DFT results

Ca3Al3Si2NbO14 in P321 by PBEsol → Voigt–Reuss–Hill shear modulus 44.16 GPa, E_VRH 116.7 GPa, elastic modulus C11 150.1 GPa, elastic modulus C12 76.03 GPa, elastic modulus C13 77.73 GPa, elastic modulus C33 235.6 GPa
Ba2AlAu in P3m1, on the lattice of Ba2MgAu by r2SCAN → average nearest-neighbour interatomic distance 2.968 Å, mean bond length between the Al site and its 3 nearest neighbours 2.740 Å
WRh2Al in P4/mmm by PBEsol → formation energy -0.6 eV/atom
MgGa2Se4 in P-42m by SOGGA → calculated band-gap energy 1.3 eV [observed: MgGa2Se4 (defect chalcopyrite-like, tetragonal, I-4): band gap 2.96 eV (powder, 300 K, UV-Vis-NIR diffuse reflectance)]
In2Sb in C2/m by optB86b-vdW → calculated band-gap energy 0.0 eV
orthorhombic SiS2 by HSE06+BSE → lowest direct exciton binding energy 0.979 eV, real part of the complex refractive index at 589 nm with excitonic effects 2.227
Sr4PBiO in I4mm by PBEsol (remark: doubtful) → direction-averaged optical dielectric constant 8.652, polarization-averaged long-wavelength refractive index 2.942
Ga3PAsBi in Imm2 by r²SCAN+SOC → cell volume per atom 25 Å^3/atom
Mg2AgInTe4 in I-42m by PBEsol (remark: doubtful) → direction-averaged optical dielectric constant 7.944, average κ_L at room temperature 2.825 W/m-K, in-plane (⊥ c) lattice thermal conductivity at room temperature 2.896 W/m-K, phonon thermal conductivity along the c-axis at room temperature 2.682 W/m-K, mean phonon thermal conductivity κ_ph at room temperature, excluding phonon-isotope scattering 2.851 W/m-K, polarization-averaged long-wavelength refractive index 2.818
MgZr3P in Pm-3m by MS-PBEl → calculated band-gap energy 0.0 eV
Ca2Au3 in P-3m1, on the lattice of Ca2Cu3 by WC → DOS near E_F (about ±0.2 eV) 0.374 states/eV per atom
CdSbO2I in P2_1/m by HSE06 → calculated lowest direct band-gap energy E_dir 2.749 eV, directionally averaged hole effective mass (harmonic mean) 0.729 m_e, Voigt–Reuss–Hill shear modulus 15.02 GPa, E_VRH 40.99 GPa, VRH Poisson's ratio 0.365, longitudinal sound velocity v_l (polycrystalline) 3.375 km/s
Lu2CrO6 in I-42m by r²SCAN+rVV10 → formation energy -3.0 eV/atom
Sc2Se3 in Pnma by r2SCAN (remark: doubtful: the gap is so narrow that the bands may be inverted) → directionally averaged hole effective mass (harmonic mean) 0.665 m_e
RbNaIn2Si2 in P4mm by GAM → cell volume per atom 29 Å^3/atom
InGaAl2P4 in Cm, -1.5% biaxial strain in the (001) plane by HSE06 → calculated band-gap energy 2.1 eV